DFT results

Compound; Space group; Case; expt.; Functional; Remark; Result
YScAlN3; P3m1, No. 156; -; -; r2SCAN meta-GGA; -; E_form -1.73 eV/atom
Ti2InN; R3m, No. 160; -; -; r2SCAN meta-GGA; -; "ρ_0λ within the basal plane 14.76 10⁻¹⁶ Ω m²; ρ × λ parallel to the c axis 19.59 10⁻¹⁶ Ω m²; relative energy vs. the P63/mmc polymorph 25.05 meV/atom"
PtAgZn2; Fm-3m, No. 225; -; -; HSE06 hybrid DFT; -; E_form -0.40 eV/atom
cassiterite (stannic oxide); -; uniaxial strain ∥ [110]: +1.6%, transverse dimensions constant; unstrained SnO2 (rutile, P42/mnm): band gap = 3.6 eV (direct, low temperature); r2SCAN meta-GGA; -; theoretical bandgap energy 1.61 eV
NbCo2Zn; Fm-3m, No. 225; (001) biaxial strain, ε = +2.4%; -; optB88-vdW; -; total magnetic moment per atom 0.20 μ_B/atom
scandium vanadate; C2/m, No. 12; -; ScVO4 (I41/amd): optical gap = 3.49 eV (77 K, lowest band of the luminescence excitation spectrum); M05-2X; -; theoretical bandgap energy 7.23 eV
mercury(II) tungstate; I41/a, No. 88; -; -; DFT (PBEsol); -; "hole effective mass (harmonic mean over directions) 2.117 m₀; C11 121.2 GPa; C12 82.17 GPa; C13 81.58 GPa; C33 126.6 GPa"
BaMgPH; P63mc, No. 186; -; -; r2SCAN meta-GGA; -; V/N 23.1 A^3/atom
FrCsAgAlCl6; F-43m; -; -; PBEsol+SOC; -; "Poisson's ratio (Voigt–Reuss–Hill average) 0.343; isotropic aggregate V_P 3.290 km s⁻¹; polycrystalline transverse sound velocity 1.609 km s⁻¹; Θ_D (elastic) 181.6 K"
Zr3V3SiAs2; P-62m, No. 189; -; -; MS-PBEl; -; total magnetic moment per atom 0.48 μ_B/atom
As2O2S; C2/c, No. 15; -; -; r2SCAN meta-GGA; doubtful: it relaxed to a cell whose proportions differ from the given one's by over 8%; "lowest zone-center optical phonon frequency (negative if imaginary) 49.01 1/cm; average high-frequency dielectric constant 4.642; long-wavelength index of refraction (isotropic average) 2.155"
ordered Ba0.5Ca0.5AgAs; P-3m1, No. 164; (11-20) biaxial strain, ε = +1%; -; r2SCAN meta-GGA; -; lowest zone-center optical phonon frequency (negative if imaginary) 43.94 1/cm
ZrAuIn; F-43m, No. 216; (111) biaxial strain, ε = -1.5%; -; PET-OMat-S (machine-learned potential); -; "strain energy per atom 6.193 meV/atom; direction-averaged in-plane stress σ_ip (positive for tension) -2.967 GPa"
Sn2Te3; P-3m1, No. 164; -; -; mBEEF; doubtful: it includes the strain energy of another functional's geometry; E_form -0.15 eV/atom
ordered Sr0.5Ca0.5AgP; P-3m1, No. 164; -; -; PET-OMAD-S (machine-learned potential); -; B_0 62 GPa
Mg2La4TlGaN2; I4/mmm, No. 139; -; -; HSE06 hybrid DFT; -; theoretical bandgap energy 0.00 eV